Computed values

With DFT (PBE), we obtain for an atomically thin sheet of platinum disulphide (PtS2) (remark: without LO-TO splitting) a highest optical phonon frequency at Γ of 326 cm⁻¹. Calculations on molybdenum monocarbide (MoC) (P63/mmc) with DFT (PBE) yield a density of 8.533 g/cc, a mean nearest-neighbour (NN) spacing of 2.207 Å, a lattice constant a of 2.914 Å, a lattice parameter c of 5.712 Å and an average distance from the C site to its 6 nearest neighbors of 2.207 Å. As measured, MoC (phase not stated) has a density of 8.5 g/cm³ (pycnometry). Calculations on TiCrAlC (P-3m1) (-1% biaxial strain in the (0001) plane) with DFT (PBE) yield an out-of-plane strain ε⊥ for the (0001) orientation of 0.632 %. Calculations on copper iron diselenide (CuFeSe2) (P-42m) with DFT (PBEsol) yield a lattice constant a of 5.346 Å, a lattice parameter c of 5.326 Å, a density of 6.051 g/cc, a mean nearest-neighbour (NN) spacing of 2.367 Å, a smallest first-neighbour distance of copper of 2.401 Å and a longest Cu–X distance (X = first-shell neighbor) of 2.673 Å. Experimentally, CuFeSe2 (eskebornite, Pm-3m) has a density of 5.35 g/cm³ (directly measured). With PET-OMat-S (machine-learned potential), we obtain for Mg2CeLa (Fm-3m) (+1% biaxial strain in the (001) plane) an energy difference ΔE with respect to the unstrained lattice of 0.451 meV per atom and a mean biaxial stress (tension positive) of 0.248 GPa. With PET-OMAD-S (machine-learned potential), we obtain for ZrTi6N7 (C2/m) (+0.8% biaxial strain in the (001) plane) an energy difference ΔE with respect to the unstrained lattice of 1.759 meV per atom and a mean biaxial stress (tension positive) of 3.622 GPa. With PBE+D3, we obtain for 6H-SiC (P63mc) a mean atomic volume of 10.5 Å³ per atom. As measured, it has a volume of 10.36 Å³/atom (6-layer polytype, diffraction). Calculations on magnesium metasilicate (MgSiO3) (R32) (+2.4% uniaxial strain along [1-100], other dimensions held) with DFT (PBE) yield an energy difference ΔE with respect to the unstrained lattice of 4.975 meV per atom and a uniaxial stress (+ tensile, − compressive) of 7.780 GPa. With optB88-vdW, we obtain for HfCoGa5 (P4/mmm) (+0.5% biaxial strain in the (001) plane) a theoretical bandgap of 0.00 eV. With DFT (PBE), we obtain for ordered AlP0.625As0.375 (Pm) (on the lattice of Ga8P5As3) a mean nearest-neighbour (NN) spacing of 2.401 Å and an average distance from the Al site to its 4 nearest neighbors of 2.422 Å. With GLLB-SC, we obtain for AlIn2Ga3N6 (Cm) an electron effective mass m* of 0.16 m₀. With RPBE, we obtain for VWSb2 (P-3m1) a DOS(EF) of 0.793 states/eV per atom, a DOS spin polarization near EF of -29.45 % and a largest single-site spin moment (m_max) of 1.622 Bohr magnetons. Calculations on TiGeSi2O8 (Immm) with r2SCAN meta-GGA yield an electron effective mass m* of 1.15 m₀. With DFT (PBEsol), we obtain for K2MgHfO4 (C2/m) (+1% uniaxial strain along [001]) an electron effective mass m* of 0.76 m₀. With PET-MAD-S 1.6 (machine-learned potential), we obtain for ditantalum pentoxide (Ta2O5) (Cmmm) (at 5 GPa) a mean atomic volume of 13.5 Å³ per atom. Experimentally, Ta2O5 (Pmmm) at ambient pressure has a volume of 12.73 Å³/atom (diffraction). With DFT (PBEsol), we obtain for SnSi2Ge3 (C222) (+1% biaxial strain in the (001) plane) an energy difference ΔE with respect to the unstrained lattice of 1.703 meV per atom and a mean biaxial stress (tension positive) of 1.194 GPa. Calculations on KLaZrO4 (P4/nmm) (on the lattice of KLaTiO4) with HSE06 hybrid DFT yield a theoretical bandgap of 4.89 eV. With r2SCAN meta-GGA, we obtain for GeSi5 (Pm) a theoretical bandgap of 0.66 eV. With DFT (PBEsol), we obtain for RuCo (P3m1) (+1.6% uniaxial strain along [0001]) a magnetization M of 0.59 μB/atom. With r2SCAN meta-GGA, we obtain for HfTi6N7 (I4/mmm) a lattice constant a of 3.034 Å, a lattice parameter c of 30.04 Å, a density of 6.769 g/cc, a mean nearest-neighbour (NN) spacing of 2.105 Å, a smallest first-neighbour distance of hafnium of 2.146 Å and a longest Hf–X distance (X = first-shell neighbor) of 2.210 Å. Calculations on ordered Hf0.5Zr0.5O2 (P-4m2) with r2SCAN meta-GGA (remark: without LO-TO splitting) yield a highest optical phonon frequency at Γ of 666 cm⁻¹. Calculations on ordered Ge0.25Si0.75O2 (Cmmm) with rigid-ion Morse (force field) yield an energy relative to the Immm ordering of -0.985 meV per atom. Calculations on In3GaAs4 (Cm) with PBEsol+D3 (remark: doubtful: it includes the strain energy of another functional's geometry) yield a formation energy from the elements of -0.21 eV/atom. Calculations on molybdic anhydride (MoO3) (Cmcm) (+3.6% shear strain between [100] and [001]) with rev-vdW-DF2 yield a mean nearest-neighbour (NN) spacing of 1.802 Å, a smallest first-neighbour distance of molybdenum of 1.679 Å and a longest Mo–X distance (X = first-shell neighbor) of 1.679 Å.